Crystal	Symmetry	expt.	Functional	Remark	Result
hexagonal-diamond germanium	P6_3/mmc	Ge (4-coordinated, Fd-3m): bulk modulus 75 GPa	MACE-MPA-0 (machine-learned potential)	-	K0 77 GPa
silicon carbide	P-6m2	SiC (R3m): volume 10.34 Å³/atom (diffraction)	rSCAN	-	cell volume per atom 9.0 Å3/atom
Zn3Ca2Ba2HgO8	P4/mmm	-	SevenNet-0 (machine-learned potential)	without LO-TO splitting	ω_max(Γ) 610 cm-1
chromium monosilicide	P2_13	-	SCAN	-	density of states within about 0.2 eV of the Fermi energy 0.763 states/eV per atom; spin polarization near the Fermi level 37.33 %; highest spin moment of any atom 1.336 μ_B